Q: What does r²SCAN give for rhombohedral RbNa2Ag3P2 [R-3m]?
A: The volume is 23.8 Å³/atom.

Q: What does rVV10 give for CCl3F3Si [C2/m]?
A: The volume is 20.2 Å³/atom.
As measured, it has a volume of 21.24 Å³/atom (diffraction).

Task: estimate the GGA-PBEsol result for tetragonal Mg2CdZn2Se5 [I-4m2] (+3.6% [100] uniaxial strain).
Answer: volume 25.3 Å³/atom

Q: What does MS-PBEl give for Cd3SbBr3 [Pm]?
A: The volume is 39.3 Å³/atom.

Task: estimate the MACE-MPA-0+D3(BJ) (machine-learned potential) result for monoclinic C18H10Cl2N2O4 [P2_1/c] (at 6 GPa) (remark: doubtful: it relaxed to a cell whose proportions differ from the given one's by over 8%).
Answer: volume 9.0 Å³/atom
Experimentally, C18H10Cl2N2O4 (P21/c) at ambient pressure has a volume of 10.73 Å³/atom (300 K, diffraction).

Q: What does GGA-PBEsol give for rhombohedral KAg2PCl6 [R3] ((0001) in-plane biaxial strain of +1%)?
A: The volume is 27.0 Å³/atom.

Task: estimate the rVV10 result for CH8N4O4S [P-1] (at 2 GPa).
Answer: volume 8.0 Å³/atom

Q: What does SevenNet-l3i5 (machine-learned potential) give for monoclinic Sr2Ni2As2N [C2/m] (+1% [001] uniaxial strain)?
A: The volume is 20.0 Å³/atom.

Task: estimate the PET-OMat-S (machine-learned potential) result for cubic Zr3As4 [I-43d].
Answer: volume 19.6 Å³/atom

Task: estimate the MACE-MPA-0 (machine-learned potential) result for cubic PdCu4Ga [F-43m].
Answer: volume 13.3 Å³/atom

Q: What does GGA-PBEsol give for tetragonal Al2SbP [I-42d] (at 0.5 GPa)?
A: The volume is 25.5 Å³/atom.

Q: What does MACE-MPA-0 (machine-learned potential) give for Y2RePt3Si4 [P-4m2]?
A: The volume is 17.3 Å³/atom.

Task: estimate the r2SCAN-L result for PbHgSe2 [P3m1].
Answer: volume 30.6 Å³/atom

Task: estimate the CHGNet 0.3.0 (machine-learned potential) result for rhombohedral Pt3AuSn8 [R-3] (at 3 GPa).
Answer: volume 23.0 Å³/atom

Q: What does r2SCAN+D3(BJ) give for monoclinic B2S2O9 [C2] ((001) in-plane biaxial strain of +0.5%)?
A: The volume is 10.5 Å³/atom.

Task: estimate the MACE-MPA-0 (machine-learned potential) result for tetragonal BaLaMnRuO6 [I-4].
Answer: volume 13.4 Å³/atom